DFT results

PET-MAD-S 1.6 (machine-learned potential) run on Ca2Au2MgZn3Ga2 (C2) finished: volume = 20.1 Å³ per atom
r²SCAN run on InSn3 (I4/mmm) finished: lattice constant a = 4.701 Å, lattice constant c = 9.834 Å
r²SCAN run on Cd3S5Zn2 (Imm2), (100) face, 4.0 Å film finished: electron affinity = 3.51 eV
HSE06 run on CSnY2 (P63/mmc), (11-20) face, 5.4 Å film (remark: doubtful: it includes the strain energy of another functional's geometry) finished: surface energy = 1.28 J/m²
SOGGA run on SrLa5Ag6 (Cmmm) (remark: doubtful: it includes the strain energy of another functional's geometry) finished: energy of formation = -0.17 eV per atom
r²SCAN run on Sc2InN (Cmcm), (001) surface, 6.7 Å film finished: work function = 3.39 eV
r²SCAN run on Ni4CuSn (C2/m), (100) surface, 11.5 Å film finished: work function = 4.40 eV
DD-r²SCANH run on Lu2Si2O7 (C2/m), Rh substituting for Si, 25% Rh finished: theoretical widest gap near the Fermi level = 4.505 eV, theoretical gap between filled and empty levels = 4.505 eV, net spin moment of the cell = 1 μB, largest spin moment on one atom = 0.539 μB [observed: undoped Lu2Si2O7 (C2/m): optical gap = 7.15 eV (10 K, exciton peak in synchrotron VUV luminescence excitation)]
HSE06 run on Al2Ga3PSb4 (R3m), (11-20) face, 4.2 Å film (remark: doubtful: it includes the strain energy of another functional's geometry) finished: surface energy = 0.44 J/m²
PBEsol run on Au5Ca6Pd (Cmmm), (010) face, 7.5 Å film finished: work function = 2.99 eV
PBEsol run on Ta4GaSe4S4 (F-43m) finished: energy of formation = -0.94 eV per atom
MS-B86bl run on MgSbZr (I4/mmm), (001) face, 14.7 Å film finished: work function = 3.38 eV
HSE06 run on AlLaZn (C2/m) finished: bulk modulus = 56 GPa
DD-RSH-CAM run on AgAlSe2O8 (C2/m), Zn substituting for Al, 1 in 4 finished: net spin moment of the cell = 1 μB
PET-OMAD-S (machine-learned potential) run on Ta4W3 (Cm) finished: lowest optical phonon at the zone centre (negative if imaginary) = 98.39 cm⁻¹
r²SCAN run on C40 CrSi2 (P6222), Zn_Si defect, 1 in 18 finished: net spin moment of the cell = 1.949 μB, largest spin moment on one atom = 0.621 μB
r²SCAN run on Hf2InMo (P4/mmm), (110) face, 7.2 Å film finished: density of states within about 0.2 eV of the Fermi level = 1.020 states/eV per atom
r²SCAN run on PtTi3 (Pm-3n), Be_Pt defect, 1 in 8 finished: lattice constant a = 5.018 Å, mean distance from the doped site to its 12 nearest neighbours = 2.804 Å, change in volume per atom = -0.453 %
r²SCAN+D3(BJ)-ATM run on O4SeSr (Cmcm), (100) face, 11.2 Å film finished: theoretical smallest direct gap = 4.800 eV
r²SCAN+SOC run on L12 Rh3Ti, Cu_Rh defect, 16.7% Cu finished: density of states within about 0.4 eV of the Fermi level = 0.796 states/eV per atom
vdW-DF-cx run on IrSiTi (P-6m2) finished: volume = 14.3 Å³ per atom
HSE06 run on B2S4Sr (Cc) finished: lattice constant a = 6.546 Å, lattice constant b = 15.33 Å, lattice constant c = 6.000 Å
r²SCAN run on CGe7 (Pmm2), P_Ge defect (site 2 of 5), 14.3% P finished: density of states within about 0.4 eV of the Fermi level = 0.191 states/eV per atom
r²SCAN run on RbSb2Se4 (P-1), (110) face, 10.6 Å film finished: surface energy = 0.19 J/m²
PBEsol run on SnV8 (I4/mmm), (101) face, 11.5 Å film finished: theoretical band gap = 0.00 eV
MN15-L run on Rb2HgC4N4 (Fd-3m), P substituting for C, 1 in 16 finished: net spin moment of the cell = 1 μB, largest spin moment on one atom = 0.295 μB
rev-vdW-DF2 run on PdNb2S3Se3 (Cm) finished: density of states within about 0.2 eV of the Fermi level = 0.189 states/eV per atom
r²SCAN run on Sr2Au2PAs (P-6m2), (11-20) surface, 6.6 Å film finished: electron affinity = 3.88 eV
v2-sregTM run on Ca3In3Pt2 (P-62m), (10-10) face, 6.4 Å film (remark: doubtful) finished: density of states within about 0.2 eV of the Fermi level = 0.737 states/eV per atom
r²SCAN run on Cd2Mg2SeTe3 (C2), neutral V_Mg defect (next to 1 Se and 3 Te), 32-atom cell finished: mean outward shift of the defect site's first shell of neighbours = -0.145 Å, largest shift of a host atom = 0.270 Å
PBEsol run on AgCl6Cs2Pb (I4/m), Te_Cl defect (site 1 of 2), 1 in 18 finished: density of states within about 0.4 eV of the Fermi level = 0.302 states/eV per atom
PBEsol run on Fr3CsCuBr3 (Amm2) finished: volume = 48.4 Å³ per atom